ordered ScTa0.5Nb0.5O4 (space group P2, monoclinic); r2SCAN meta-GGA; shortest center-to-vertex distance in the O coordination polyhedron 1.878 Å; longest O–neighbour distance in the first coordination sphere 2.200 Å
Ag3Al5 (space group P4/mmm, tetragonal); PET-OMAD-S (machine-learned potential); compression modulus 93 GPa
Li6Cr2O7 (space group P2_1/c, monoclinic); r2SCAN meta-GGA; computed E_g sampled on the k-grid (possibly larger than the full-zone gap, set to 0 when less than 0.1 eV) 0.39 eV
NaCl-type ScC; rSCAN; atomic volume 13 Å³ per atom
gamma-TiCu (space group P4/nmm, tetragonal); r²SCAN+rVV10; atomic volume 14 Å³ per atom; vs lab value: volume = 14.22 Å³/atom (diffraction)
CsRbSnCl6 (space group F-43m, cubic); DFT (PBE); Voigt–Reuss–Hill shear modulus 4.69 GPa; polycrystalline Young's modulus (Hill) 12.02 GPa; second-order elastic constant C11 14.16 GPa; second-order elastic constant C12 6.74 GPa; second-order elastic constant C44 5.48 GPa
Li2AgSb (space group Cmcm); DFT-LDA; softest optical mode frequency at q = 0 (negative if unstable) 27.83 1/cm
RbKCoF4 (space group P-1, triclinic); PBE+U; largest local magnetic moment (spin contribution) 2.800 μB
Sc5RuN6 (space group P-3m1, trigonal); PET-OMat-S (machine-learned potential); compression modulus 208 GPa
GaAlAs2 (space group P3m1), +3.6% biaxial strain in the (0001) plane; DFT (PBE); effective mass of electrons 0.04 m₀
Mn2Fe2Pt11Ge5 (space group R-3m, rhombohedral); DFT (PBE); atomic volume 15 Å³ per atom
Sn5Te4 (space group I4/mmm); PBE+SOC; computed band gap E_g 0.0 eV
GeHf2N4 (space group R3m, rhombohedral); DFT (PBEsol); atomic volume 12 Å³ per atom
3C-SiC (space group F-43m, cubic); MACE-MPA-0 (machine-learned potential); energy relative to the Cm phase -668.6 meV atom⁻¹
Y2TaNbO8 (space group C2), +1.5% uniaxial strain along [001], other dimensions held; DFT (PBEsol); softest optical mode frequency at q = 0 (negative if unstable) 120.2 1/cm
AuAg9In2 (space group Cmmm); r²SCAN+rVV10 (remark: doubtful: it includes the strain energy of another functional's geometry); ΔH_f -0.1 eV/atom
Na3Cl2I (space group P-6m2, hexagonal); MACE-MPA-0+D3(BJ) (machine-learned potential); Voigt–Reuss–Hill shear modulus 7.31 GPa; polycrystalline Young's modulus (Hill) 19.64 GPa; second-order elastic constant C11 37.35 GPa; second-order elastic constant C12 14.87 GPa; second-order elastic constant C13 8.22 GPa; second-order elastic constant C33 51.17 GPa
PrNiGe (space group Pnma, orthorhombic); DFT (PBE); ΔH_f -0.7 eV/atom
Ti2WCN2 (space group Imm2, orthorhombic); PET-OMAD-S (machine-learned potential); atomic volume 10 Å³ per atom
Mg2ZrSnO6 (space group Fm-3m, cubic); rSCAN; effective mass of electrons 0.31 m₀
PrTiO2S (space group P4/mmm); DFT (PBE) (remark: not the ground state); length of lattice vector a 3.979 Å; unit-cell edge length c 4.797 Å; density 5.528 g cm⁻³; average nearest-neighbour interatomic distance 2.236 Å
Bi3AlO6 (space group R3, rhombohedral); SevenNet-0 (machine-learned potential); second-order elastic constant C44 23.01 GPa; ν_VRH 0.410; v_L (polycrystal) 3.476 km s⁻¹; shear sound speed (polycrystalline) 1.357 km s⁻¹; Debye temperature from elastic constants 188.0 K
ordered InP0.5As0.5 (space group P-4m2, tetragonal), +1.5% equibiaxial strain in (001); GFN1-xTB (tight binding); softest optical mode frequency at q = 0 (negative if unstable) 36.78 1/cm
Ti2NbVSi8 (space group C222, orthorhombic); PET-MAD-S 1.6 (machine-learned potential); softest optical mode frequency at q = 0 (negative if unstable) 198.9 1/cm
SiGe5P8 (space group Pm); PET-OMat-S (machine-learned potential); ΔH_f 0.2 eV/atom
MgCdZn6S8 (space group P-42m); HSE06@PBE; computed band gap E_g 3.0 eV
SnSi2O6 (space group C2, monoclinic), in the unit cell of Si2GeO6; mBJ (remark: doubtful); directionally averaged hole effective mass (harmonic mean) 2.946 m₀
LiInTe2 (space group R-3m, rhombohedral); SevenNet-l3i5 (machine-learned potential); ΔH_f -0.5 eV/atom
V2SSe3 (space group P3m1), +2% biaxial strain in the (0001) plane, other dimensions held; DFT (PBE); computed band gap E_g 0.0 eV
GeBiInSe4 (space group I-4m2, tetragonal); optB88-vdW; atomic volume 28 Å³ per atom
Zr2CuAuIn (space group Cmmm, orthorhombic); r2SCAN meta-GGA; computed band gap E_g 0.0 eV
V2OsO6 (space group P4_2/mnm, tetragonal); PBE+U; largest local magnetic moment (spin contribution) 1.450 μB